Computed values

| formula | space group | system | method | remark | result | experiment |
|---|---|---|---|---|---|---|
| Cs2Ag3H5 | #12 | - | r²SCAN | - | mean distance from the Ag site to its first shell of neighbours 2.290 Å | - |
| Ti2Sn | I4/mmm | - | rSCAN | doubtful: it includes the strain energy of another functional's geometry | formation energy -0.3 eV/atom | - |
| InAl4N2As3 | R3m | on the lattice of InAl4N2P3 | PBEsol | - | mean distance to the nearest neighbour 2.102 Å; mean distance from the As site to its 4 nearest neighbours 2.348 Å | - |
| Mg2Pd2Al | Immm | - | WC | - | density of states within about 0.2 eV of the Fermi level 0.377 states/eV per atom | - |
| ordered Zn0.5Cd0.5N2F2 | #12 | - | LDA | doubtful: it includes the strain energy of another functional's geometry | formation energy -1.4 eV/atom | - |
| MnFe2Sn3 | #65 | - | PBEsol | - | magnetic moment 0.9 μB/atom | - |
| CuPbAsO4 | #2 | -1.5% biaxial strain in the (001) plane | HSE06 | - | calculated band gap 3.4 eV | - |
| chalcopyrite AgInS2 | #122 | -4.5% biaxial strain in the (001) plane, other dimensions held | LDA | - | calculated smallest direct gap 0.555 eV | unstrained AgInS2 (I-42d): band gap = 1.86 eV (300 K, polarized electroreflectance) |
| Fe3GaGe2 | #65 | - | r²SCAN+rVV10 | - | volume 14 Å³/atom | - |
| Rh8CuAu | #83 | - | PET-MAD-S 1.6 (machine-learned potential) | - | shear modulus (Hill average) 104.9 GPa; Young's modulus (Hill average) 272.1 GPa; highest zone-centre vibration of the computed cell 222.7 cm⁻¹; energy of mixing from Rh4Cu and Rh4Au in the I4/m structure 0.236 meV/atom; Poisson's ratio (Hill average) 0.296; longitudinal speed of sound in a polycrystal 5.298 km/s | - |
| MgCdZn4Te6 | #25 | - | AM05 | doubtful: it includes the strain energy of another functional's geometry | formation energy -0.5 eV/atom | - |
| Co5NiAl2 | #139 | - | HSE06 | doubtful: the cell and its end members may not have kept one structure | energy of mixing from Ni3Al and Co3Al in the Pm-3m structure 35.11 meV/atom | - |
| Sr2Sc2O5 | P4/mmm | - | rigid-ion Morse (force field) | - | lowest optical phonon at the zone centre (negative if imaginary) 67.74 cm⁻¹ | - |
| BaCu2Ga | R-3m | - | AM05 | - | density of states within about 0.2 eV of the Fermi level 0.507 states/eV per atom; mean Fermi velocity 5.714 10⁵ m/s | - |
| RbBeBr2Cl | Cmc21 | - | r²SCAN-L | doubtful | hole mass (harmonic mean over directions) 1.757 m_e | - |
| LaYCo | Immm | +1.6% uniaxial strain along [100] | optB88-vdW | - | density of states within about 0.2 eV of the Fermi level 0.971 states/eV per atom | - |
| AuCuGa2O4 | P-6m2 | at 16 GPa | r²SCAN+D4 | - | calculated smallest direct gap 2.067 eV | - |
| NaIn3P2Te2 | P-4m2 | -3% biaxial strain in the (001) plane | r²SCAN | - | lowest optical phonon at the zone centre (negative if imaginary) 21.05 cm⁻¹ | - |
| Lu2Si2O7 | C2/m | -3% biaxial strain in the (100) plane | r²SCAN | - | volume 12 Å³/atom | unstrained Lu2Si2O7 (C2/m): volume = 12.51 Å³/atom (293 K, diffraction) |
| SrMg2As2O8 | #148 | - | r²SCAN+D3(BJ) | - | hole mass (harmonic mean over directions) 2.989 m_e | - |
| AlSb | P63/mmc | +1% biaxial strain in the (0001) plane | HSEsol | without LO-TO splitting | highest zone-center phonon 309 cm-1 | unstrained AlSb (F-43m): highest zone-centre phonon = 319 cm⁻¹ (infrared reststrahlen reflectivity) |
| GeSiC2 | P-4m2 | +1.2% biaxial strain in the (001) plane | r²SCAN+D3(BJ) | - | calculated smallest direct gap 2.115 eV | - |
| β-KrF2 | - | - | BEEF-vdW | - | lowest optical phonon at the zone centre (negative if imaginary) 36.33 cm⁻¹ | - |
| RuOI2 | #71 | - | HSE06+D3(BJ) | - | volume 23 Å³/atom | - |
| YScIn2N4 | #160 | - | PBEsol | without LO-TO splitting | highest zone-center phonon 590 cm-1 | - |
| LiGaCl4 | #82 | - | HSE06 | doubtful: two programs disagree under PBEsol | lattice constant a 5.935 Å | - |
| ScTi2Al4 | #139 | - | PBEsol | - | lowest optical phonon at the zone centre (negative if imaginary) 126.7 cm⁻¹; resistivity from phonons at 300 K (in the basal plane) 38.79 μΩ cm; resistivity from phonons at 300 K (along c) 22.66 μΩ cm; electron-phonon coupling constant λ 0.321; electrons' mean free path at 300 K 4.868 nm | - |
| CdZn3SeTe3 | Amm2 | +1% biaxial strain in the (010) plane | M08-HX | - | calculated smallest direct gap 4.144 eV | - |
| L12 Ni3Ge | - | -3% biaxial strain in the (111) plane | LDA+SOC | - | mean Fermi velocity 1.523 10⁵ m/s | - |
| Mg2Pt3As | #166 | on the lattice of Mg2Ni3As | PBEsol | - | lowest optical phonon at the zone centre (negative if imaginary) -91.51 cm⁻¹ | - |
| RhNi | #123 | - | r²SCAN | - | resistivity times mean free path, ρλ (in the basal plane) 4.149 10⁻¹⁶ Ω m²; resistivity times mean free path, ρλ (along c) 4.391 10⁻¹⁶ Ω m² | - |
| Sr4NiAu | #123 | - | rev-vdW-DF2 | - | density of states within about 0.2 eV of the Fermi level 0.633 states/eV per atom | - |